When Ge1 Ti1 [P6_3/mmc, No. 194] (on the lattice of SnGe) is calculated with DFT (r2SCAN), the lowest optical phonon at the zone centre (negative if imaginary) is 96.06 cm⁻¹.
We ran DFT-PBE on Mo1 Nb1 Si8 Ti2 Zr4 [Cm, No. 8] (-2.4% uniaxial strain along [010]) and found that its longest distance from Mo to its first shell of neighbours is 2.822 Å and its mean transverse strain is 0.786 %.
When InN (P63mc) is measured, the band gap is 0.7 eV (photoluminescence). When wurtzite InN is calculated with DFT (r2SCAN) (remark: doubtful: so small a gap may close between the k-points), the calculated band gap is 0.1 eV.
We ran DFT-PBE on Cr1 Ge2 Zn2 [Imm2, No. 44] and found that its net magnetic moment is 0.4 μB per atom.
We ran revPBE on Au1 Cs1 F2 [R-3m, No. 166] and found that its mean electron effective mass is 0.53 electron masses.
When Re1 S1 Se1 [P3m1, No. 156] (on the lattice of WSSe) is calculated with PBE+D3(BJ), the mean distance to the nearest neighbour is 2.450 Å and the mean distance from the Re site to its 6 nearest neighbours is 2.469 Å.
In experiments on unstrained InGaO3 (β-Ga2O3 type, C2/m), the band gap is 3.3 eV (approximate). We ran PBE0@PBE on InGaO3 II (+1.5% uniaxial strain along [0001]) and found that its calculated band gap is 3.8 eV.
We ran DFT-PBE on Mo1 N2 Nb1 [P3m1, No. 156] (+1.5% shear strain between [1-100] and [0001]) and found that its density of states within about 0.2 eV of the Fermi level is 0.336 states/eV per atom, its energy relative to the unstrained cell is 1.662 meV/atom and its shear stress is 3.371 GPa.
We ran PET-OMat-S+D3(BJ) (machine-learned potential) on Hf1 S6 Zr2 [P-3m1, No. 164] and found that its volume is 18 Å³ per atom.
When Ti1 W4 [R-3m, No. 166] is calculated with SCAN, the calculated band gap is 0.0 eV.
When Al4 Na1 Zr1 [Pm, No. 6] is calculated with PET-MAD-S 1.6 (machine-learned potential), the lowest optical phonon at the zone centre (negative if imaginary) is 69.51 cm⁻¹.
When SrZrSe3 [P63/mmc] (at 1.5 GPa) is calculated with DFT-PBEsol, the volume is 25 Å³ per atom.
We ran PET-OMat-S (machine-learned potential) on CuAl4 [Ccce] and found that its formation energy is 0.0 eV per atom.
When Cs2SnCl6 (Fm-3m) is measured, the optical gap is 4.39 eV (powder, UV-vis absorption edge). We ran r2SCAN+SOC on vacancy-ordered double perovskite Cs2SnCl6 and found that its calculated band gap is 3.2 eV.
When Hg1 S1 Te4 [Pmmn, No. 59] is calculated with PBEsol+D3(BJ) (remark: doubtful), the density of states within about 0.4 eV of the Fermi level is 0.630 states/eV per atom.
In experiments on Mn1 Pd1 (P4/mmm), the ordered moment is 4.4 μB (for Mn, neutron diffraction). When Mn1 Pd1 [Pm-3m, No. 221] is calculated with LDA (VWN), the density of states within about 0.4 eV of the Fermi level is 0.629 states/eV per atom and the largest spin moment on one atom is 3.564 μB.
We ran DFT-PBEsol on Al1 Li1 O2 [P4_12_12, No. 92] (+1% biaxial strain in the (001) plane, other dimensions held) and found that its mean electron effective mass is 0.47 electron masses.
We ran DFT (r2SCAN) on InAl2P2As [Imm2] and found that its formation energy is -0.6 eV per atom.
We ran DFT-PBE on Cu2 In1 La1 O4 [C2/m, No. 12] and found that its volume is 16 Å³ per atom.
We ran PW91 on ordered MgZr0.5Ti0.5O3 [P4/mmm, No. 123] (remark: doubtful) and found that its hole mass (harmonic mean over directions) is 1.624 m_e.
When B3 Ru7 (P63mc) is measured, the volume is 11.37 Å³/atom (diffraction). We ran PET-MAD-S 1.6 (machine-learned potential) on B3 Ru7 [P6_3mc, No. 186] and found that its volume is 11 Å³ per atom.
We ran rev-vdW-DF2 on Fe1 S2 Ta1 Te2 [P-6m2, No. 187] and found that its density of states within about 0.2 eV of the Fermi level is 1.116 states/eV per atom, its spin polarisation near the Fermi level is -10.23 % and its largest spin moment on one atom is 1.555 μB.
We ran SCAN on Al4 Ba1 [I4/mmm, No. 139] (at 2 GPa) and found that its density of states within about 0.2 eV of the Fermi level is 0.243 states/eV per atom.
When Ca1 Cd1 O3 Zn1 [P3m1, No. 156] is calculated with RPBE, the calculated smallest direct gap is 0.768 eV.
When ordered PdGe0.5Si0.5 [Pmn2_1, No. 31] is calculated with DFT-PBE, the density of states within about 0.2 eV of the Fermi level is 0.241 states/eV per atom.
When Ag1 Al3 Co2 [Cm, No. 8] (at 4.5 GPa) is calculated with DFT-PBEsol, the volume is 13 Å³ per atom.
When Ca1 F6 Sr2 [Immm, No. 71] is calculated with DFT-PBEsol, the shear modulus (Hill average) is 35.49 GPa and the Young's modulus (Hill average) is 92.26 GPa.
When ordered In0.5Al0.5P0.5Sb0.5 [Pmm2, No. 25] is calculated with DFT-PBE, the volume is 28 Å³ per atom.
When Cs1 In1 Se1 [Cmcm, No. 63] is calculated with DFT-PBEsol, the formation energy is -0.4 eV per atom.
We ran AM05 on In1 Li1 Ni1 Zr2 [Cmmm, No. 65] (remark: doubtful: it includes the strain energy of another functional's geometry) and found that its formation energy is -0.2 eV per atom.
When Co1 Pd1 Si4 Ti2 [Pm, No. 6] (at 3 GPa) is calculated with DFT-PBEsol, the volume is 13 Å³ per atom.
We ran DFT (r2SCAN) on Sn1 Th2 [I4/mcm, No. 140] and found that its density of states within about 0.2 eV of the Fermi level is 0.679 states/eV per atom.